Computed values

Formula	Symmetry	Case	Functional	Remark	Result	measured
half-Heusler MnPtSb	-	-	r2SCAN meta-GGA	-	DOS within ~0.2 eV of EF 0.303 states/eV per atom; Fermi velocity averaged over the Fermi surface 8.127 10⁵ m/s; spin polarization near the Fermi level 41.95 %; maximum local spin moment 4.121 Bohr magnetons	ordered moment 4.02 μB (half-Heusler, for Mn, spin moment only, XMCD sum rules)
NiAs-type PtSb	P63/mmc	-	GGA-PBE	-	DOS within ~0.2 eV of EF 0.486 states/eV per atom; Fermi velocity averaged over the Fermi surface 7.433 10⁵ m/s	-
PtRhNiAl3	P3m1, No. 156	-	GGA-PBE	-	DOS within ~0.2 eV of EF 0.514 states/eV per atom	-
TaRuN2	P3m1	at 10 GPa	GGA-PBEsol	-	DOS within ~0.2 eV of EF 0.718 states/eV per atom	-
CoNiB	Ima2, No. 46	under biaxial strain of -1.5% in the (001) plane	GGA-PBEsol	-	DOS within ~0.2 eV of EF 1.064 states/eV per atom; spin polarization near the Fermi level -43.53 %; maximum local spin moment 0.657 Bohr magnetons	-
NaIn	C2/m, No. 12	-	GGA-PBE	-	DOS within ~0.2 eV of EF 0.452 states/eV per atom	-
B2 CoFe	Pm-3m, No. 221	-	AM05	-	DOS within ~0.2 eV of EF 0.755 states/eV per atom; spin polarization near the Fermi level -64.87 %; GH 101.1 GPa; E_VRH 262.6 GPa; elastic modulus C11 294.4 GPa; elastic modulus C12 178.6 GPa	-
Zr3NiSi4	Pm, No. 6	-	GGA-PBEsol	-	DOS within ~0.2 eV of EF 0.533 states/eV per atom	-
BaZn4Si3	P4/mmm, No. 123	-	GGA-PBE	-	DOS within ~0.2 eV of EF 0.229 states/eV per atom	-
AuCu3Ge4	P2/m	-	GGA-PBE	-	DOS within ~0.2 eV of EF 0.342 states/eV per atom	-
Fe5Co4Pd	P4/mmm	-2% biaxial strain in the (001) plane	GGA-PBE	doubtful: the k-mesh, or the interpolation on it, may be too coarse	DOS within ~0.2 eV of EF 0.724 states/eV per atom; spin polarization near the Fermi level -56.02 %	-
anti-NiAs-type niobium nitride	-	-	GGA-PBEsol	-	DOS within ~0.2 eV of EF 0.202 states/eV per atom; Fermi velocity averaged over the Fermi surface 4.733 10⁵ m/s; GH 209.2 GPa; E_VRH 521.3 GPa; elastic modulus C11 615.2 GPa; elastic modulus C12 230.1 GPa	NbN (hexagonal epsilon-NbN, P63/mmc): shear modulus 200.5 GPa (ceramic, 300 K, ultrasonic interferometry); NbN (ε, hexagonal, P63/mmc): Young's modulus 480 GPa
tetragonal CuMnAs	P4/nmm	-	r²SCAN+rVV10	-	DOS within ~0.2 eV of EF 0.203 states/eV per atom; maximum local spin moment 3.877 Bohr magnetons	CuMnAs (tetragonal Cu2Sb type, P4/nmm): ordered moment 3.6 μB (film, for Mn, 300 K, neutron diffraction)
Fe4Ni	Fmmm	+2% biaxial strain in the (001) plane	GGA-PBEsol	-	DOS within ~0.2 eV of EF 1.086 states/eV per atom; maximum local spin moment 2.414 Bohr magnetons; mean in-plane stress (negative in compression) 5.961 GPa	-
ordered InAs0.5Sb0.5	C222, No. 21	-	LAK	-	DOS within ~0.2 eV of EF 0.391 states/eV per atom	-
InGaNSb	P3m1, No. 156	-	GGA-PBEsol	-	DOS within ~0.2 eV of EF 0.211 states/eV per atom	-